Calculated properties

When electrons in SnSi2O6 in C2/c is calculated with r2SCAN with spin–orbit coupling, the S at carrier concentration 1e+18 cm⁻³ and T = 900 K is -548 μV K⁻¹, the S at carrier concentration 1e+19 cm⁻³ and T = 900 K is -351 μV K⁻¹ and the S at carrier concentration 1e+20 cm⁻³ and T = 900 K is -168 μV K⁻¹.
We ran r2SCAN with spin–orbit coupling on hole carriers in calcium difluoride in No. 225 and found that its S at carrier concentration 1e+18 cm⁻³ and T = 600 K is 852 μV K⁻¹, its S at carrier concentration 1e+19 cm⁻³ and T = 600 K is 654 μV K⁻¹, its S at carrier concentration 1e+20 cm⁻³ and T = 600 K is 456 μV K⁻¹ and its S at carrier concentration 1e+21 cm⁻³ and T = 600 K is 263 μV K⁻¹.
When NaFeCl4 in P212121 is calculated with r2SCAN+U+rVV10, the volume per atom is 25.0 Å³ per atom. Experimentally, it has a volume of 26.45 Å³/atom (diffraction).
We ran hybrid DFT (HSE06) on the Ge 3d5/2 level in Ag₂GeS₃ in No. 36 and found that its binding energy relative to the valence band maximum is 29.86 eV.
When RbLiCrO₄ (rubidium lithium chromium oxide) in No. 173 is calculated with DFT (r2SCAN), the highest LO frequency of the IR-active modes is 993 cm^-1.
When MnFeB2 in Amm2 is calculated with DFT (r2SCAN), the axial strain εa (%) at a volume strain of 1% is 0.28, the percent change in lattice parameter b per 1% change in volume is 0.38 and the Δc/c (%) per 1% ΔV/V is 0.34.
When LaNaNiO₆W in No. 11 is calculated with r2SCAN+U, the W–O nearest-neighbor distance is 1.81 Å, the Ni–O nearest-neighbor distance is 2.04 Å, the La–O nearest-neighbor distance is 2.37 Å and the Na–O nearest-neighbor distance is 2.39 Å.
When MgGaCrS₄ (magnesium gallium chromium sulfide) in No. 74 is calculated with DFT (r2SCAN), the mean phonon frequency ⟨ω⟩ for Mg atoms is 266 cm^-1, the mean phonon frequency ⟨ω⟩ for Ga atoms is 147 cm^-1, the mean phonon frequency ⟨ω⟩ for Cr atoms is 234 cm^-1 and the mean phonon frequency ⟨ω⟩ for S atoms is 259 cm^-1.
When electrons as charge carriers in bismuth sulphide in No. 167 is calculated with HSE06 with spin–orbit coupling, the S at carrier concentration 1e+18 cm⁻³ and T = 300 K is -610 μV K⁻¹, the S at carrier concentration 1e+19 cm⁻³ and T = 300 K is -412 μV K⁻¹, the S at carrier concentration 1e+20 cm⁻³ and T = 300 K is -218 μV K⁻¹ and the S at carrier concentration 1e+21 cm⁻³ and T = 300 K is -61 μV K⁻¹.
We ran DFT (r2SCAN) on CuMg₃PdY₃Zn in No. 174 and found that its Drude plasma frequency in the a direction is 3.1 eV and its plasma frequency ωp along c is 4.7 eV.
When CsW₃Cl₉ (cesium tungsten chloride) in No. 147 (at 300 K) is calculated with r2SCAN+U+rVV10, the cubic anharmonic force as a percentage of the harmonic force at classical thermal displacements is 18, the percentage of the inverse lifetime of heat-carrying phonons due to four-phonon collisions is 15 and the percentage contribution of tunneling to thermal conductivity is 15.
We ran DFT (r2SCAN) on W₂NiB₂ (tungsten nickel boride) in No. 71 and found that its (1/ρ)(dρ/dT) at room temperature is 0.41 % per K, its specific electrical resistance at 77 K is 2.7 μΩ cm, its 8 nm wire resistivity at room temperature along the best of three axes is 42 μΩ cm, its current-weighted electron mean free path at room temperature is 8.3 nm, its Drude lifetime τD at room temperature is 17 fs and its electronic thermal conductivity LσT at room temperature (Wiedemann–Franz) is 31 W m⁻¹ K⁻¹.